SnPtS4 [P-4m2] | PET-OMat-S (machine-learned potential) | volume: 22.8 Å3/atom
Li3TaO4 [Pmn2_1] | HSE06 hybrid DFT | calculated bandgap energy: 7.03 eV; vs experiment: Li3TaO4 (alloy, Fm-3m): band gap 4.65 eV
Rh4PtSi2 [R-3m], using the Rh4NiSi2 cell parameters | LDA+SOC | calculated bandgap energy: 0.00 eV
Ti2CoAl5 [P4/mmm], at a pressure of 4.5 GPa | TASK (remark: doubtful: the run may have ended in a false, metastable or unconverged electronic or spin state) | N(E) within ~0.2 eV of E_F: 0.427 states/eV per atom | spin polarization around the Fermi energy: -34.38 % | largest single-site spin moment (m_max): 1.321 Bohr magnetons
BeHgZnS3 [Imm2] | DFT (PBEsol) | volume: 19.2 Å3/atom
scheelite-type HfGeO4, +1.2% (110) biaxial strain | DFT (PBEsol) | volume: 10.3 Å3/atom; vs experiment: unstrained HfGeO4 (I41/a): volume 10.34 Å³/atom (diffraction)
Ta2S5 [Cmmm] | DFT (PBEsol) | formation energy from the elements: -0.65 eV atom⁻¹
B4NPAs2 [P-4m2] | DFT (PBEsol) | volume: 11.0 Å3/atom
CdSnBi2 [Fm-3m], at a pressure of 1.5 GPa | DFT-LDA | calculated bandgap energy: 0.00 eV
HfZr3S8 [C2/m], +5.4% shear strain between [010] and [100] | r2SCAN+D3(BJ) | strain energy per atom: 3.093 meV atom⁻¹ | shear component of the stress tensor: 0.801 GPa
TiPdSi [Pnma] | mBEEF | volume: 14.5 Å3/atom
Nb5Ir7 [Pmm2], +2.4% uniaxial strain along [010] | r2SCAN meta-GGA | volume: 15.8 Å3/atom
RuPd3Ge2Si2 [P4mm], +1.5% (001) biaxial strain | MS0 | N(E) within ~0.2 eV of E_F: 0.200 states/eV per atom | spin polarization around the Fermi energy: 13.77 % | largest single-site spin moment (m_max): 0.572 Bohr magnetons
MoIr3Pt4 [I4/mmm] | PET-OMat-S (machine-learned potential) | G_VRH: 118.1 GPa | VRH Young's modulus: 310.6 GPa | single-crystal elastic constant C11: 423.7 GPa | single-crystal elastic constant C12: 201.3 GPa | single-crystal elastic constant C13: 228.3 GPa | single-crystal elastic constant C33: 354.3 GPa
Co3Cu5 [P4mm] | rev-vdW-DF2 | N(E) within ~0.2 eV of E_F: 0.769 states/eV per atom | spin polarization around the Fermi energy: -56.64 % | largest single-site spin moment (m_max): 1.560 Bohr magnetons
BaSeP2O8 [C2/m], -4.5% biaxial (001) strain at constant perpendicular cell length | DD-r2SCANH | calculated smallest direct gap: 5.374 eV
fct CoPt, -2.25% biaxial (001) strain at constant perpendicular cell length | DFT (PBEsol) (remark: doubtful) | strain energy per atom: 26.09 meV atom⁻¹
W2MoCo2Ni7 [C2/m], -4.5% biaxial strain in the (010) plane | DFT (PBEsol) | volume: 11.2 Å3/atom
Sc2Zr3N4 [P-3m1] | vdW-DF3-opt1 (remark: doubtful) | N(E) within ~0.2 eV of E_F: 0.406 states/eV per atom
FeIr8 [I4/mmm], +1% (001) biaxial strain | HSE06 hybrid DFT | N(E) within ~0.2 eV of E_F: 0.697 states/eV per atom | spin polarization around the Fermi energy: 16.28 % | largest single-site spin moment (m_max): 3.605 Bohr magnetons
Rb3ReH6 [Fm-3m] | DFT (PBEsol) | single-crystal elastic constant C44: 10.88 GPa | largest single-site spin moment (m_max): 0.705 Bohr magnetons | Poisson's ratio (Voigt–Reuss–Hill average): 0.257 | aggregate compressional wave velocity V_P: 3.124 km/s | transverse acoustic velocity v_T in polycrystalline form: 1.786 km/s | Debye temperature from elastic wave velocities: 230.0 K
BaSeF6 [C2] | DFT (PBEsol) | harmonic mean of the directional hole effective masses: 2.176 mₑ | median optical transition energy E_med: 8.664 eV
C5H5Br2N [Pca2_1], at a pressure of 6 GPa | rVV10 | calculated bandgap energy: 1.79 eV
MgAl2SiO6 [R3] | LAK (remark: doubtful: it includes the strain energy of another functional's geometry) | formation energy from the elements: -3.12 eV atom⁻¹
Ba3SrRh2O8 [P-3m1] | r2SCAN meta-GGA | largest single-site spin moment (m_max): 0.559 Bohr magnetons
TaNbVN3 [P3m1], +1% (0001) biaxial strain | WC | N(E) within ~0.2 eV of E_F: 0.145 states/eV per atom | strain energy per atom: 4.491 meV atom⁻¹ | avg. in-plane stress (+ = tension): 7.369 GPa
Mn2V3AlS8 [R-3m], on the lattice of Mn2Cr3AlS8 | r2SCAN meta-GGA | magnetic moment per atom: 0.29 μB/atom
Ti6PdSn [P3] | r2SCAN+SOC (remark: doubtful: it includes the strain energy of another functional's geometry) | formation energy from the elements: -0.36 eV atom⁻¹
CoVO4 [P2/c] | PBEsol+DMFT | largest lasting magnetic moment of any d shell in the paramagnetic regime: 0.083 Bohr magnetons | largest instantaneous d-shell magnetic moment: 1.388 Bohr magnetons
Ga3TiSn2N2 [P3m1] | r2SCAN meta-GGA | formation energy from the elements: -0.19 eV atom⁻¹
ordered SnAs0.5P0.5 [Amm2] | PET-MAD-S 1.6 (machine-learned potential) | lowest Γ-point phonon frequency excluding acoustic modes (imaginary reported as negative): 41.64 cm-1
Zr3Pt2NiGe3 [P3m1], -0.5% (11-20) biaxial strain | r2SCAN meta-GGA | calculated smallest direct gap: 1.481 eV